First-principles data

We ran DFT (r2SCAN) on TbSc4S5 (R-3m) and found that its volume is 18.5 Å³/atom.

We ran r2SCAN+rVV10 on NaNbSe₂ (P6₃/mmc) and found that its E_form is -1.20 eV atom⁻¹.

We ran a calculation of masses (PBEsol's bands fitted to HSE06's, with spin-orbit coupling only for holes) on Li4AgCl5 (I4/mmm) (carriers: both) and found that its HSE06 electron effective mass along the lightest direction is 0.38 m_e, its maximum eigenvalue of the electron effective mass tensor at the HSE06 level is 4.10 m_e, its density of states effective mass for electrons mde with the HSE06 hybrid functional is 0.70 m_e, its assured HSE06 electron DOS effective mass is 0.70 m_e, its n-type Fermi surface complexity factor Nv*K* from HSE06 is 1.4 and its assured electron Fermi-surface complexity factor Nv*K* at the HSE06 level is 1.4.

We ran hybrid DFT (HSE06) on AcO₄Ta (P2₁/c) and found that its theoretical smallest valence-to-conduction band separation at the same k-point is 5.13 eV.

When Be₂IrNdPt₂ (Cccm) is calculated with r2SCAN+rVV10, the E_form is -0.91 eV atom⁻¹.

We ran isotropic Eliashberg theory in PBEsol on Ca2ZnGa2Si (P-6m2) and found that its Tc (isotropic Migdal–Eliashberg) is 0.0 K.

We ran DFT (r2SCAN) on CuInTe₂ (I4̄2d) and found that its volume is 30.3 Å³/atom. In experiments on it, the volume is 29.33 Å³/atom (diffraction).

We ran DFT (r2SCAN) on C₂Nb₂Sc (R3̄m) and found that its transport spin polarization (negative if minority spins dominate) is 0.0 %, its minimum directional plasma frequency is 2.41 eV, its maximum directional plasma frequency ωp,max is 4.24 eV, its average ρλ product is 14.5 10⁻¹⁶ Ω m², its ρλ along the best axis is 11.5 10⁻¹⁶ Ω m² and its ρλ along the worst axis is 30.4 10⁻¹⁶ Ω m².

When rutile O₂Pd is calculated with DFT (r2SCAN), the magnetic moment is 0.00 μB/atom.

When PbPtI6 (C2/c) is calculated with hybrid DFT (HSE06), the theoretical smallest valence-to-conduction band separation at the same k-point is 1.56 eV.

When Pt₂ScTi (Fm3̄m) is calculated with DFT (r2SCAN), the magnetic moment is 0.00 μB/atom.

We ran CAM-B3LYP on FLi and found that its theoretical band-gap energy Eg (CAM-B3LYP) is 15.08 eV. Measurements on it find a band gap of 14.0 eV (approximate value).